DFT results

alpha-tungsten monoboride [I4_1/amd] by HSE06 => cell volume per atom 10 A^3/atom; vs experiment: volume 10.27 Å³/atom (diffraction)
nickel telluride Ni2Te3 [R-3] by MACE-MPA-0 (machine-learned potential) => bulk modulus 62 GPa
Ta-Nb-Pt compound TaNbPt [P4/nmm] by PBEsol => formation enthalpy -0.4 eV/atom
Pd-Cu-In compound Pd2CuIn [P4/mmm], +2% biaxial strain parallel to (110) by PBEsol => density of states N(E) averaged over approximately EF ± 0.2 eV 0.222 states/eV per atom, mean magnitude of the group velocity on the Fermi surface 5.855 10⁵ m/s, energy relative to the unstrained structure 9.570 meV per atom, ⟨σ∥⟩ (tension positive) 4.960 GPa
Rh-In compound RhIn2 [Pnma] by HSE06 => computed bandgap energy 0.0 eV
PbGeSeO6 [P312] by MACE-MPA-0 (machine-learned potential) => formation enthalpy -1.3 eV/atom
lanthanum gold germanide La4Au3Ge [Pmm2] by HSE06 => min. optical phonon freq. at Γ (imag. as negative) 28.60 cm^-1
cesium titanium iodide CsTiI3 [P6_3/mmc] by LDA (remark: doubtful: it includes the strain energy of another functional's geometry) => formation enthalpy -1.5 eV/atom